compound & symmetry & case & experiment & method & remark & result \\
\hline
GaCo$_{5}$Mn$_{6}$ & P3m1, #156 & - & - & derived from a Pourbaix diagram (r2SCAN, with tabulated energies of ions and oxides) & - & largest driving force per Co atom to decompose in water at pH 14 from −0.2 to 0.2 V 2.647 eV \\
CaSO$_{4}$·2H$_{2}$O & C2/c, #15 & (010) surface & - & r2SCAN+rVV10 & - & ionization energy 7.00 eV \\
SnIn$_{2}$ZnP$_{4}$ & I-42m, #121 & - & - & r2SCAN+rVV10 & - & shear modulus 38 GPa; Young's modulus 97 GPa \\
TaHf$_{2}$Ge$_{2}$ & P4/mbm, #127 & (111) surface & - & r²SCAN & - & surface energy 2.13 J/m2 \\
HgAg$_{2}$SiTe$_{2}$S$_{2}$ & C2, #5 & - & - & r²SCAN & - & energy of formation -0.27 eV/atom \\
D022 Pt$_{3}$V & I4/mmm, #139 & - & formation enthalpy = -110 kJ/mol (direct synthesis calorimetry at 1473 K) & the RPA on formation and cohesion (on r2SCAN's orbitals) & - & formation energy by the RPA -0.501 eV per atom \\
LiCaPO4 & P61 & - & - & r²SCAN & - & density 2.93 g/cm³; energy above competing phases 14 meV/atom; cohesive energy 5.54 eV/atom \\
Rh$_{3}$Ru$_{2}$FeSc$_{2}$B$_{2}$ & Pbam, #55 & - & - & r²SCAN & - & density 8.65 g/cm³; energy above competing phases 21 meV/atom; cohesive energy 6.10 eV/atom; states at Fermi level 0.35 per eV per atom \\
Mg$_{3}$BO$_{5}$H$_{2}$F & P2$_{1}$/m, #11 & - & - & r2SCAN+rVV10 & without LO-TO splitting & top optical phonon 3838 cm-1 \\
Sr$_{2}$HCl$_{2}$F & P4/nmm, #129 & - & - & AFQMC on cohesion (against r2SCAN) & - & correction by AFQMC to the cohesive energy -0.03 eV per atom \\
Bi$_{2}$ClF$_{5}$ & P2$_{1}$/m, #11 & - & - & r2SCAN+rVV10 & - & energy of formation -2.40 eV/atom \\
zinc rhodium oxide spinel & - & - & - & DD-RSH-CAM with spin-orbit coupling & - & calculated excess of the least direct gap over the band gap by DD-RSH-CAM 0.00 eV \\
DyWB4 & Pbam & - & - & r²SCAN & - & bulk modulus 232 GPa \\
MnRh4 & I4/m & - & - & r²SCAN & - & bulk modulus 229 GPa \\
NiHfY & P4/nmm, #129 & - & - & r²SCAN & - & bulk modulus 91 GPa \\
Bi$_{2}$Ba$_{3}$O$_{6}$ & I4/mmm, #139 & - & - & G₀W₀@HSE06 with spin-orbit coupling & - & inversion energy by G0W0 (negative if inverted) 1.98 eV; margin of the class by G0W0 1.98 eV \\
gamma-dicalcium silicate & - & - & volume = 14.02 Å³/atom (diffraction) & r2SCAN+rVV10 & - & volume 13.6 Å³/atom \\
SrZrSi2O7 & P21/c & - & volume = 13.28 Å³/atom (295 K, diffraction) & r²SCAN & - & volume 13.4 Å³/atom \\
CrGaF$_{6}$ & R-3, #148 & - & - & r2SCAN+U & - & bulk modulus 43 GPa \\
In$_{2}$PdBa$_{3}$ & Pnma, #62 & (101) surface & - & r²SCAN & - & surface energy 0.38 J/m2 \\
Sr2Zn3Si & Imm2 & - & - & r²SCAN & - & net moment 0.00 μB/atom \\
RbZn4As3 & P4/mmm & - & - & r²SCAN & - & bulk modulus 38 GPa \\
Ruddlesden–Popper Sr3V2O7 & I4/mmm & - & - & HSE06 & - & volume 12.5 Å³/atom \\
Tl$_{4}$AuK & Pmma, #51 & - & - & r²SCAN & - & net moment 0.00 μB/atom \\